{"compound": "monoclinic Bi2P2Te4IBr3", "space_group": "Cm", "method": "PET-OMat-S+D3(BJ) (machine-learned potential)", "energy of formation [eV/atom]": -0.35}
{"compound": "orthorhombic TiGeO4", "space_group": "Cmmm", "method": "HSE06", "calculated band gap [eV]": 2.95}
{"compound": "cubic CdAgRhH6", "space_group": "F-43m", "method": "LMBJ", "mean electron mass [m_e]": 0.71}
{"compound": "trigonal ZnHgS2", "space_group": "P3m1", "method": "r²SCAN+SOC", "hole mass (harmonic mean over directions) [m_e]": 0.491}
{"compound": "hexagonal LiO", "space_group": "P-6m2", "method": "HSE06", "calculated band gap [eV]": 4.10, "lab value": "LiO (P63/mmc): optical gap 3.0 eV (powder, 295 K, UV/Vis diffuse reflectance)"}
{"compound": "rhombohedral BaSr2La4O9", "space_group": "R3", "method": "MACE-MPA-0 (machine-learned potential)", "energy of formation [eV/atom]": -3.22}
{"compound": "tetragonal In5GaSb6", "space_group": "P-4m2", "method": "AM05", "calculated band gap [eV]": 0.00}
{"compound": "tetragonal TaNi2Ge3", "space_group": "P4/mmm", "method": "LDA", "calculated band gap [eV]": 0.00}
{"compound": "rhombohedral GaAlN2", "space_group": "R3m", "method": "PET-OMAD-S (machine-learned potential)", "remark": "without LO-TO splitting", "top optical phonon [cm-1]": 773}
{"compound": "tetragonal InAl2P3", "space_group": "I-4m2", "system": "at a pressure of 2 GPa", "method": "r²SCAN", "lowest optical phonon at the zone centre (negative if imaginary) [cm⁻¹]": 89.42, "mean lattice thermal conductivity at 300 K [W/(m K)]": 36.00, "lattice thermal conductivity across the c axis at 300 K [W/(m K)]": 42.31, "mean lattice thermal conductivity at 300 K with a single isotope of each element [W/(m K)]": 36.09}
{"compound": "monoclinic KTlCu4Nb2S8", "space_group": "Pm", "system": "under biaxial strain of +2% in the (100) plane, other dimensions fixed", "method": "HSE06", "calculated band gap [eV]": 2.52}
{"compound": "BaSrLi4", "space_group": "Immm", "method": "r²SCAN+rVV10", "density of states within about 0.2 eV of the Fermi level [states/eV per atom]": 0.698}